First-principles data

compound  symmetry  case  functional  calculated VBM–CBM gap [eV]  measured
W2Mo2S7Se  P3m1  -  HSE06@PBE  1.18  -
B2NP  P3m1  -  rev-vdW-DF2  0.00  -
L12 Fe<sub>3</sub>Pd  #221  spin-restricted  r2SCAN  0.00  -
MgSc2C2  P-6m2  -  HSEsol  0.66  -
AlB3N4  P-6m2  at 1.5 GPa  GW (G0W0@PBE)  3.88  -
Sn3S4Se2  Cm  -1.5% biaxial strain in the (001) plane  HSE06@PBE  1.50  -
PdWS<sub>2</sub>Se<sub>2</sub>  #10  -  LDA  0.00  -
HfMoSeTe<sub>3</sub>  #156  -  LDA  0.00  -
InBSb2  R3m  -  LDA (VWN)  0.00  -
BaSrZr<sub>2</sub>O<sub>6</sub>  #123  biaxially strained by +1.2% in the (001) plane  GLLB-SC  6.18  -
ZnSnO<sub>3</sub>  #12  ε_[010] = +3.6%, uniaxial  r2SCAN  1.40  unstrained ZnSnO3 (R-3): optical gap = 3.7 eV (at an unstated temperature, by optical absorption)
GaPO<sub>4</sub>  #152  under 15 GPa pressure  PBEsol  4.86  GaPO4 (trigonal α): band gap = 6.9 eV (ultrathin 2D film, about 1.1 nm (one unit cell) thick, EELS)